First-principles data

DD-r²SCANH with spin-orbit coupling predicts that CsH2P3O9 (P1, no. 1) has a theoretical band gap Eg of 10.52 eV.

DFT-r2SCAN gives Ti2ReB3 (Cmcm, no. 63) a net spin moment of 0.00 μ_B/atom.

r²SCAN+rVV10 predicts that SrSO3 (R3m, no. 160) has a net spin moment of 0.00 μ_B/atom.

derived from the filling of voids (a learned potential's choice of filling) predicts that MoP2O7 (P21, no. 4) (element: Li) has an interstitial lithium storage capacity of 97 mAh/g.

a learned potential, quasi-harmonic to first order, on a structure that the potential relaxed and DFT didn't gives MgHgTe2 (I-42d, no. 122) an αc (300 K, MLIP) of 2.8 ppm/K.

r²SCAN+U predicts that Ba2NiTeO6 (R-3m, no. 166) has an E_form of -2.20 eV/atom.

DFT-r2SCAN gives Ni3Fe2Te2O12 (P1, no. 1) an average volume per atom of 10.8 Å³ per atom.

DFT-PBE gives CrTi2Te4 (C2/m, no. 12) a crystallographic density Dx of 6.46 g/cm3, a formation energy ΔEcp relative to the most competing phases of 56 meV per atom, a cohesion energy of 4.02 eV/atom and a DOS(EF) of 0.70 per eV per atom.

r²SCAN+U gives K2NiFeO4 (I-4, no. 82) a net spin moment of 0.25 μ_B/atom.

DFT-r2SCAN gives LaGdBe2O5 (P-1, no. 2) an average volume per atom of 11.0 Å³ per atom.

DFT-r2SCAN gives Mn2RhPt2 (I4/mmm, no. 139) a maximum local magnetic moment of 3.87 μB, a magnetization of 0.00 T, an absolute spin polarisation at the Fermi level of 0.0 % and an energy by which FM order is favored over the best competing order of -190 meV per magnetic atom.

When YSb (NaCl type, Fm-3m) is measured, the formation enthalpy is -50 kcal/mol. r²SCAN+rVV10 gives B2 YSb an E_form of -0.97 eV/atom.

DFT-r2SCAN gives MnFeB (P4/mbm, no. 127) (spin polarisation off) a shear modulus of 140 GPa and an elastic modulus (E) of 371 GPa.

DFT-r2SCAN gives GaTa(BO3)2 (R-3, no. 148) an E_form of -2.43 eV/atom.

DFT-r2SCAN gives BaAl2O(BO3)2 (Cm, no. 8) a crystallographic density Dx of 2.82 g/cm3, a formation energy ΔEcp relative to the most competing phases of 40 meV per atom and a cohesion energy of 6.49 eV/atom.

DFT-PBE predicts that Cs3CuF6 (Fm-3m, no. 225) has a crystallographic density Dx of 4.43 g/cm3 and a cohesion energy of 3.54 eV/atom.

DFT-PBE predicts that BaYb2Au2Sb2 (Immm, no. 71) (spin polarisation off) has a crystallographic density Dx of 9.22 g/cm3, a cohesion energy of 3.27 eV/atom and a DOS(EF) of 1.07 per eV per atom.

DFT-r2SCAN gives NaTmF4 (Cmcm, no. 63) a crystallographic density Dx of 6.14 g/cm3 and a formation energy ΔEcp relative to the most competing phases of 59 meV per atom.

DFT-r2SCAN predicts that K2PtS (Cmcm, no. 63) has an average volume per atom of 24.6 Å³ per atom.

r²SCAN+rVV10 predicts that Tl2Sn2S3 (C2/c, no. 15) has an E_form of -0.48 eV/atom.

r²SCAN+U predicts that AgCuNiF6 (Pc, no. 7) has a maximum local magnetic moment of 1.64 μB, a magnetization of 0.00 T, an absolute spin polarisation at the Fermi level of 100 % and an energy by which FM order is favored over the best competing order of -170 meV per magnetic atom.

r²SCAN with independent particles and G0W0's gap, where absorption reaches 1 per μm predicts that LuAlO3 (Pnma) (gap: G0W0, wavelength: 589, thickness: 500) has a photon energy at α = 1 × 10⁴ cm⁻¹ of 8.78 eV.

derived from G₀W₀@HSE06 predicts that Li6NBr3 (I4/m, no. 87) has a ΔEg (G₀W₀ − HSE06) of 1.19 eV.

DFT-r2SCAN gives Mg4CdS5 (I-4, no. 82) an electronic dielectric permittivity εel (r2SCAN meta-GGA) of 4.06.

DFT-r2SCAN gives PbRhO3 (Fd-3m, no. 227) (spin polarisation off) a crystallographic density Dx of 9.09 g/cm3, a cohesion energy of 4.36 eV/atom and a DOS(EF) of 0.509 per eV per atom.

DFT-HSE06 gives MgBe2BP2O8(PO4) (C2, no. 5) a net spin moment of 0.00 μ_B/atom.

DFT-PBEsol gives Lu4AgCu3O12 (Pm, no. 6) an average volume per atom of 11.7 Å³ per atom.

r²SCAN+rVV10 gives Ta3C2 (R-3m, no. 166) a crystallographic density Dx of 14.90 g/cm3, a formation energy ΔEcp relative to the most competing phases of 3 meV per atom, a cohesion energy of 8.82 eV/atom and a DOS(EF) of 0.24 per eV per atom.

DFT-HSE06 predicts that BaZnO2 (P4/mmm, no. 123) has a theoretical band gap Eg of 0.44 eV.

Measurements on RbI (rocksalt, Fm-3m) find a band gap of 6.1 eV. DFT-PBE gives RbI (I4/mmm) a theoretical minimum direct band gap of 3.80 eV.

r²SCAN+rVV10 gives NH4SF3 (P1) an average volume per atom of 10.5 Å³ per atom.

In experiments on Sn4Se3S (alloy, Pnma), the band gap is 0.99 eV (77 K). HSE06+D3 predicts that Sn4Se3S (Pm, no. 6) has a theoretical minimum direct band gap of 1.08 eV, a crystallographic density Dx of 6.18 g/cm3 and a formation energy ΔEcp relative to the most competing phases of 4 meV per atom.